Calculated properties

We ran LDA on Sn_Bi (site 1 of 2) in rhombohedral barium bismuth oxide (site fraction 1/6) (remark: doubtful: it includes the strain energy of another functional's geometry) and found that its substitutional energy is -2.00 eV.
We ran SCAN0 on cubic AlSb (aluminium antimonide) (space group F-43m) and found that its calculated maximum bandgap in the neighbourhood of the Fermi energy is 2.525 eV and its calculated HOMO-LUMO energy gap ΔEHL is 2.525 eV. As measured, it has a band gap of 1.65 eV (300 K).
When Gd_La (18-fold site) in hexagonal LaCo4B (space group P6/mmm) (site fraction 1/6) is calculated with HSE (remark: doubtful: the cell isn't fully relaxed), the mean density of states in a window of roughly ±0.4 eV centred on EF is 0.348 states/eV per atom, the spin polarisation in the vicinity of the Fermi level is -7.19 %, the total magnetization of the cell is 45.09 μB and the largest local magnetic moment (spin contribution) is 6.824 μB.
When Ba2Ga3Si (space group Fmmm) is calculated with GAM, the mean density of states in a window of roughly ±0.4 eV centred on EF is 0.569 states/eV per atom.
When neutral V_As in a sheet of AsSe2 (supercell size: 30 atoms) is calculated with HISS (remark: doubtful: the k-mesh, or the interpolation on it, may be too coarse), the calculated maximum bandgap in the neighbourhood of the Fermi energy is 1.398 eV, the total magnetization of the cell is 1 μB and the largest local magnetic moment (spin contribution) is 0.227 μB.
We ran HSE on tetragonal Sc5CuZn4 (space group P4/mmm) and found that its calculated band gap Eg is 0.00 eV.
When neutral V_Bi in tetragonal In3BiTe4 (space group I4/mmm) (supercell size: 32 atoms) is calculated with r²SCAN, the average outward displacement of the defect's nearest neighbors is 0.020 angstrom and the largest displacement magnitude among host-lattice atoms is 0.091 angstrom.
We ran r2SCAN+SOC on a (10-10)-oriented trigonal Sc2Rh3Ga surface (space group P-3m1) (t_film = 11.4 Å) (remark: doubtful: it includes the strain energy of another functional's geometry) and found that its γ_surf is 2.02 J/m².
When neutral V_Na (site 2 of 2) in monoclinic Na2ScCrSe4 (space group P2/m) (supercell size: 32 atoms) is calculated with HSE (remark: doubtful: the moment doesn't fit the electron count, so bands are partly filled on this k-mesh), the calculated maximum bandgap in the neighbourhood of the Fermi energy is 1.229 eV, the calculated HOMO-LUMO energy gap ΔEHL is 0.000 eV, the total magnetization of the cell is 12 μB and the largest local magnetic moment (spin contribution) is 3.175 μB.
We ran r²SCAN on a (0001)-oriented slab of Ag3Ga2 (t ≈ 11 Å, outermost Ga atoms replaced with In) (remark: doubtful: this method may have relaxed the cell to another structure than the given one) and found that its mean density of states in a window of roughly ±0.2 eV centred on EF is 0.298 states/eV per atom.
We ran GGA-PBEsol on neutral V_W (site 1 of 2) in orthorhombic TiNbW2N4 (space group Amm2) (24-site supercell, all Δμ = 0 relative to the elemental phases) and found that its E_f is 1.70 eV.
When the (010) surface of GaTaO4 (space group Pbcn) (5.8 Å film) is calculated with HSE, the calculated band gap Eg is 5.45 eV. As measured, bulk GaTaO4 (P2/c) has a band gap of 4.61 eV (powder, diffuse reflectance).
We ran LDA on neutral Cu_In in monoclinic ScCu9In2 (space group C2/m) (supercell size: 36 atoms) and found that its mean density of states in a window of roughly ±0.4 eV centred on EF is 0.470 states/eV per atom.
When P_O in tetragonal La2O (space group P4/mmm) (site fraction 1/8) is calculated with BEEF-vdW, the mean density of states in a window of roughly ±0.4 eV centred on EF is 0.960 states/eV per atom.
We ran N12 on orthorhombic Na3PS4 (sodium tetrathiophosphate) (space group Pmn21) and found that its E_onset (α = 10 μm⁻¹) is 4.155 eV, its reflectance R at λ = 589 nm is 11.72 %, its RI at 589 nm is 2.041, its optical constant k at λ = 589 nm is 0.000, its RI at 193 nm is 1.885 and its optical constant k at λ = 193 nm is 0.866.
We ran r²SCAN on a (1 0 0)-oriented tetragonal Ag2Cu surface (space group P4/nmm) (t_film = 9.9 Å) and found that its γ_surf is 1.20 J/m².